Computed values

Calculations on CsTlPdSe<sub>2</sub> (space group Imm2, No. 44) with r²SCAN yield a mean atomic volume of 30.9 Å³ per atom.

Calculations on Sc<sub>2</sub>FeGe<sub>4</sub>Sn<sub>2</sub> (space group I4/mmm, No. 139) with HSE yield a mean atomic volume of 19.2 Å³ per atom.

With r²SCAN+D3(BJ), we obtain for Hg2SO4 (space group P2/c) (+2.4% biaxial strain in the (001) plane) a cell parameter a of 6.487 angstrom, a unit-cell edge length b of 4.499 angstrom, a lattice parameter c of 8.119 angstrom, a mass density of 6.971 g/cm3, an average nearest-neighbor distance of 1.698 angstrom and a smallest first-neighbour distance of mercury of 2.245 angstrom. Measurements on Hg2SO4 (P2/c) find a = 6.277, b = 4.429, c = 8.36 Å (single crystal, 295 K, single-crystal X-ray diffraction, on the paper's own axes).

With r²SCAN, we obtain for AgCNS (space group C2/c) (-0.5% biaxial strain in the (100) plane) a mean atomic volume of 17.8 Å³ per atom. Measurements on unstrained AgCNS (C2/c) find a volume of 18.00 Å³/atom (293 K, diffraction).

Calculations on CuGeF4 (space group C2/c) (at 3 GPa) with GGA-PBEsol yield a mean atomic volume of 12.2 Å³ per atom.

Calculations on C<sub>4</sub>H<sub>10</sub>N<sub>2</sub>O<sub>4</sub> (space group P2<sub>1</sub>2<sub>1</sub>2<sub>1</sub>, No. 19) (biaxially strained by -1.5% in the (001) plane) with MACE-MPA-0+D3(BJ) (machine-learned potential) yield an elastic strain energy of 0.598 meV/atom and an avg. in-plane stress (+ = tension) of -0.781 GPa.

Calculations on Bi<sub>4</sub>Se<sub>3</sub>Te<sub>3</sub> (space group R3m, No. 160) (at the lattice parameters of Bi<sub>4</sub>S<sub>3</sub>Te<sub>3</sub>) with r²SCAN+D3(BJ) yield an average nearest-neighbor distance of 2.987 angstrom and a d<sub>avg</sub> (Se site to first-shell neighbours) of 3.016 angstrom.

Calculations on CdMg<sub>3</sub>Se<sub>4</sub> (space group Pmm2, No. 25) with GGA-PBEsol yield a mean atomic volume of 26.7 Å³ per atom.